First-principles data

| Formula | Space group | Case | Functional | Remark | Result | experimental value |
|---|---|---|---|---|---|---|
| SrMg2InSn | I4mm, tetragonal | - | HSE06 | - | volume 28.0 Å³/atom | - |
| RuPd3Al4 | Im-3m, cubic | - | LAK | doubtful: it includes the strain energy of another functional's geometry | formation energy -0.77 eV/atom | - |
| α-quartz SiO2 | P3221 | +1% biaxial strain in the (0001) plane | non-SCC DFTB (tight binding) | - | volume 12.5 Å³/atom | unstrained SiO2 (P3221): volume 12.57 Å³/atom (diffraction) |
| YInV2O8 | I-4 | - | HSE06 | - | calculated smallest direct gap 3.644 eV | - |
| gallium arsenate | Cmmm, orthorhombic | - | SevenNet-0 (machine-learned potential) | - | lowest optical phonon at the zone centre (negative if imaginary) 124.5 cm⁻¹ | - |
| Hf6PtAl2 | P-62m, hexagonal | -2% (11-20) biaxial strain | r2SCAN | - | lowest optical phonon at the zone centre (negative if imaginary) 82.56 cm⁻¹ | - |
| Ga5P4As | R3m, rhombohedral | - | r2SCAN | doubtful | lattice thermal conductivity along the c axis at 300 K 34.56 W/(m K) | - |
| CsKH2S2 | Pm, monoclinic | - | evGW@r2SCAN | - | calculated smallest direct gap 6.389 eV | - |
| Co4Si3Ge5 | P-43m, cubic | - | PBEsol | - | density of states within about 0.4 eV of the Fermi level 0.456 states/eV per atom; highest zone-centre vibration of the computed cell 310.4 cm⁻¹; energy of mixing from CoSi2 and CoGe2 in the Fm-3m structure 38.63 meV/atom | - |
| V6AlGe | Amm2, orthorhombic | - | PBEsol | - | elastic Debye temperature 497.4 K | - |
| BaAl2O4 | C2 | -1.2% uniaxial strain along [001] | SCAN+rVV10 | doubtful | volume 14.6 Å³/atom | unstrained BaAl2O4 (P6322): volume 14.82 Å³/atom (diffraction) |
| NbWSi | Pnma, orthorhombic | - | HSE06 | - | bulk modulus 247 GPa | - |
| SrAg2Zn2 | I4/mmm, tetragonal | - | HSE06 | doubtful: it relaxed to a cell whose proportions differ from the given one's by over 8% | volume 22.5 Å³/atom | - |
| Cd4ZnS4Se | R3m, rhombohedral | - | Stillinger-Weber (force field) | - | volume 24.4 Å³/atom | - |
| ZrGeO4 | I-4m2 | - | AK13 | - | hole mass (harmonic mean over directions) 4.693 m_e | - |
| RhCuAl6 | P4/mmm, tetragonal | - | HSE06 | - | calculated band gap 0.00 eV | - |
| RbLiTlSb | R3m, rhombohedral | - | HSE06 | doubtful: it includes the strain energy of another functional's geometry | formation energy -0.44 eV/atom | - |
| SnGeSi | C2/m, monoclinic | -2.4% (100) biaxial strain | PBEsol | - | lowest optical phonon at the zone centre (negative if imaginary) 48.89 cm⁻¹ | - |
| Li2AuInCl6 | R3 | - | PBEsol | - | hole mass (harmonic mean over directions) 1.552 m_e; shear modulus (Hill average) 7.62 GPa; Young's modulus (Hill average) 20.67 GPa; elastic constant C11 42.48 GPa; elastic constant C12 26.13 GPa | - |
| LaLiAuAg | R3m | - | PBEsol | - | resistivity times mean free path, ρλ (mean over directions) 18.22 10⁻¹⁶ Ω m²; resistivity times mean free path, ρλ (in the basal plane) 17.39 10⁻¹⁶ Ω m²; resistivity times mean free path, ρλ (along c) 20.15 10⁻¹⁶ Ω m²; Poisson's ratio (Hill average) 0.398; longitudinal speed of sound in a polycrystal 3.019 km/s; transverse speed of sound in a polycrystal 1.242 km/s | - |
| CdNiC2O6 | R-3, rhombohedral | - | SevenNet-0 (machine-learned potential) | - | volume 10.6 Å³/atom | - |
| A15 Mo3Al | - | - | HSE06 | - | formation energy -0.24 eV/atom | - |
| NiCuTe | F-43m, cubic | pressurized to 5 GPa | SevenNet-l3i5 (machine-learned potential) | - | volume 16.1 Å³/atom | - |
| calcium tungstate | I41/a, tetragonal | uniaxial [001] strain of +2%, laterally clamped | HSE06 | - | calculated band gap 5.84 eV | - |
| BaLaIn2 | P4/mmm, tetragonal | - | r2SCAN | - | density 6.046 g/cm³; mean distance to the nearest neighbour 3.488 Å; lattice constant a 4.138 Å; lattice constant c 8.116 Å; mean distance from the La site to its 8 nearest neighbours 3.407 Å | - |
| Al2Co | P4/mmm, tetragonal | - | LDA | - | density of states within about 0.4 eV of the Fermi level 0.449 states/eV per atom | - |
| RbHgF | P4/nmm, tetragonal | - | HSE06 | doubtful: it relaxed to a cell whose proportions differ from the given one's by over 8% | formation energy -1.76 eV/atom | - |
| W2IrPt | P4/mmm, tetragonal | - | PBEsol | - | Drude plasma energy (along c) 4.231 eV; resistivity times mean free path, ρλ (mean over directions) 9.111 10⁻¹⁶ Ω m²; resistivity times mean free path, ρλ (in the basal plane) 7.327 10⁻¹⁶ Ω m²; resistivity times mean free path, ρλ (along c) 17.77 10⁻¹⁶ Ω m²; energy relative to the Pmm2 structure 46.40 meV/atom; Poisson's ratio (Hill average) 0.267 | - |
| HfW3S6Te2 | P3m1, trigonal | - | r2SCAN+D3(BJ) | - | density of states within about 0.4 eV of the Fermi level 0.158 states/eV per atom | - |
| Ag2HgGeSe2Te2 | Fmm2 | +1.5% uniaxial strain along [100] | HSE06 | - | calculated smallest direct gap 0.403 eV; energy relative to the unstrained cell 0.779 meV/atom; uniaxial stress, positive in tension 0.586 GPa | - |
| YAgOSe | P4/nmm, tetragonal | - | rMS-RPBEl | doubtful: it includes the strain energy of another functional's geometry | formation energy -1.89 eV/atom | - |
| BaCuZnIn | R3m, rhombohedral | - | PET-OMAD-S (machine-learned potential) | without LO-TO splitting | highest zone-center phonon frequency 175 cm-1 | - |